Calculated properties

B3P2As (I-4m2), -1% uniaxial strain along [100]; MACE-MPA-0+D3(BJ) (machine-learned potential); lowest optical phonon at the zone centre (negative if imaginary): 191.5 cm⁻¹
InGa3Al2N6 (P-4m2, no. 115), +3% (001) biaxial strain, out-of-plane dimension fixed; PBE (remark: without LO-TO splitting); highest zone-center phonon frequency: 692 cm-1
GaAlNSb (Pmm2, no. 25); TPSS (remark: doubtful: it includes the strain energy of another functional's geometry); formation energy: -0.15 eV/atom
Au2NiSn (C2/m, no. 12), pressure: 0.5 GPa; PBE (remark: doubtful: it relaxed to a cell whose proportions differ from the given one's by over 8%); density of states within about 0.2 eV of the Fermi level: 0.726 states/eV per atom; mean Fermi velocity: 4.417 10⁵ m/s
ordered Ge0.5Si2.5C (R3m, no. 160), under biaxial strain of +2% in the (0001) plane; PBEsol; strain normal to the (0001) plane: -1.837 %
CuMg4As3 (P-6m2, no. 187), pressure: 4 GPa; PBEsol; lattice constant a: 4.513 Å; lattice constant c: 8.545 Å; density: 4.248 g/cm³; mean distance to the nearest neighbour: 2.638 Å; shortest distance from As to its first shell of neighbours: 2.531 Å; longest distance from As to its first shell of neighbours: 2.607 Å
Ta3VO10 (Amm2, no. 38), under +1.5% shear between [001] and [100]; r2SCAN; calculated band gap: 2.33 eV
Si3GeSn2 (Imm2), -2% uniaxial strain along [010]; PBEsol; energy relative to the unstrained cell: 3.656 meV/atom; uniaxial stress, positive in tension: -2.301 GPa
Rh2AgCu3 (Pm, no. 6); PBE; formation energy: 0.09 eV/atom
InGaAlP3 (Cm, no. 8), -1.5% uniaxial strain parallel to [010]; PBE (remark: without LO-TO splitting); highest zone-center phonon frequency: 416 cm-1
SrMn2Sb2 (P-3m1); PBEsol (remark: not the ground state); density: 5.961 g/cm³; mean distance to the nearest neighbour: 2.729 Å; lattice constant c: 7.902 Å; mean distance from the Sb site to its 4 nearest neighbours: 2.619 Å; vs expt.: a = 4.589, c = 7.753 Å (trigonal CaAl2Si2-type, 300 K, hexagonal setting, powder XRD)
ordered HgSe0.4Te0.6 (R-3m, no. 166); LDA; density: 10.34 g/cm³; mean distance to the nearest neighbour: 2.890 Å; lattice constant a: 4.109 Å; lattice constant c: 50.85 Å; mean distance from the Hg site to its 6 nearest neighbours: 2.917 Å